DFT results

Q: What does PBE0 give for HfIn$_2$O$_5$ in Pnma?
A: The calculated lowest direct bandgap is 3.89 eV, the ρ$_{calc}$ is 7.93 g/cm^3 and the energy above the convex hull of competing phases is 118 meV per atom.

Q: What does r2SCAN+rVV10 give for CdSbP in Pna21?
A: The ρ$_{calc}$ is 5.12 g/cm^3, the energy above the convex hull of competing phases is 90 meV per atom and the E$_{coh}$ is 2.58 eV/atom.

Task: estimate the r2SCAN+D4 result for Bi$_8$Se$_3$ in R-3m.
Answer: calculated band gap E$_g$ 0.00 eV

Q: What does r2SCAN meta-GGA give for the (011) Ga$_3$Ni$_4$Y$_2$ surface in Cmce (NSP calculation)?
A: The E$_{surf}$ is 1.52 J m⁻².

Task: estimate the r2SCAN meta-GGA result for K$_2$O$_4$Zn$_3$ in C2/c.
Answer: mean atomic volume 14.5 Å³/atom

Q: What does rev-vdW-DF2 give for Ta$_2$Te$_3$ in C2/m?
A: The net magnetic moment μ is 0.00 μB per atom.

Q: What does HSE06+D3 give for Al$_4$As$_4$CdSe in I-4?
A: The mean atomic volume is 23.0 Å³/atom.

Task: estimate the r2SCAN meta-GGA result for the (01-12) Co$_{12}$Mn$_5$Y$_2$ surface in R-3m.
Answer: E$_{surf}$ 1.82 J m⁻²

Task: estimate the RPBE result for C$_4$GaTi$_6$ in Cmcm (remark: +0.84 eV on another face).
Answer: ΔE_H* − ΔE_N* (RPBE) 1.114 eV

Q: What does GGA-PBEsol give for Tm7Ta8VC16 in P-1 (remark: 4f moments left out)?
A: The net magnetic moment μ is 0.00 μB per atom.

Q: What does G₀W₀@r2SCAN give for Na6O(SO4)2 in Fm-3m?
A: The calculated difference between the direct and fundamental G0W0 band gaps without excitonic effects is 0.02 eV.

In the lab, TaS2 (phase not stated) shows a formation enthalpy of -84.6 kcal/mol (298 K).
Task: estimate the rev-vdW-DF2 result for TaS2 in P-6m2.
Answer: E$_f$ -1.13 eV/atom

Task: estimate the r2SCAN meta-GGA result for the (11-21) AcGa$_2$Ir$_3$ surface in P6/mmm.
Answer: electron work function 4.08 eV

Task: estimate the r2SCAN+U+rVV10 result for LiMo$_2$O$_4$ in Imma.
Answer: modulus of elasticity in shear 43 GPa and elastic modulus 112 GPa

Q: What does r2SCAN+U give for the (11-1) surface of SrMnGe2O6 in C2/c?
A: The E$_{surf}$ is 0.95 J m⁻².

Q: What does r2SCAN meta-GGA give for NaO$_8$Ta$_3$ in Ibam?
A: The ρ$_{calc}$ is 8.70 g/cm^3, the energy above the convex hull of competing phases is 8 meV per atom and the E$_{coh}$ is 6.99 eV/atom.

Q: What does HSE06 with spin-orbit coupling give for Au3SnBi2 in Cmcm?
A: The HSE06 energy gap without minus with spin-orbit interaction is 0.00 eV.

Task: estimate the r2SCAN meta-GGA result for Al$_2$Ir$_3$Ti$_3$ in R-3m.
Answer: mean atomic volume 14.8 Å³/atom

As measured, BLaN2 (P-1) has a volume of 12.64 Å³/atom (diffraction).
Task: estimate the r2SCAN meta-GGA result for BLaN$_2$ in P-1.
Answer: mean atomic volume 12.8 Å³/atom

Q: What does r2SCAN meta-GGA give for Ge$_4$Ta$_3$Y$_2$ in P2$_1$/c?
A: The modulus of elasticity in shear is 93 GPa and the elastic modulus is 231 GPa.

Task: estimate the r2SCAN+rVV10 result for Cs2K2OCl2 in I4/mmm.
Answer: K$_0$ 18 GPa

Q: What does r2SCAN meta-GGA give for Hf$_2$NSnZr in Cmcm?
A: The net magnetic moment μ is 0.00 μB per atom.

Q: What does r2SCAN meta-GGA give for YCuGa2 in Cmmm?
A: The net magnetic moment μ is 0.00 μB per atom.

Q: What does DD-r2SCANH with spin-orbit coupling give for CaTe3O8 in C2/c?
A: The calculated band gap E$_g$ is 4.47 eV.

Task: estimate the r2SCAN meta-GGA result for InSbSe in Pnma.
Answer: E$_f$ -0.47 eV/atom

Task: estimate the r2SCAN meta-GGA result for Nb$_6$PdPt in Pm-3.
Answer: mean atomic volume 17.3 Å³/atom

Task: estimate the BEEF-vdW, on RPBE's structures result for the (211) IrNiZr$_4$ surface in I422.
Answer: BEEF-vdW hydrogen adsorption energy E$_{ads}$ -0.99 eV

Task: estimate the r2SCAN meta-GGA result for AsBaPd in P-6m2.
Answer: net magnetic moment μ 0.00 μB per atom

Task: estimate the r2SCAN meta-GGA result for Rh$_2$Ru in Amm2.
Answer: net magnetic moment μ 0.00 μB per atom

Q: What does HSE06 hybrid DFT give for Br$_6$Ga$_2$Sr in P4$_2$/m?
A: The calculated lowest direct bandgap is 4.55 eV and the calculated fundamental gap including spin–orbit effects is 4.49 eV.

Task: estimate the r2SCAN meta-GGA result for O$_9$ScV$_3$ in C2/c.
Answer: ρ$_{calc}$ 2.65 g/cm^3, energy above the convex hull of competing phases -3 meV per atom and E$_{coh}$ 6.14 eV/atom

Task: estimate the r2SCAN meta-GGA result for a neutral Ca vacancy in Ca2Ir2Al in C2/c (Ca-rich).
Answer: ΔE$_f$ 3.45 eV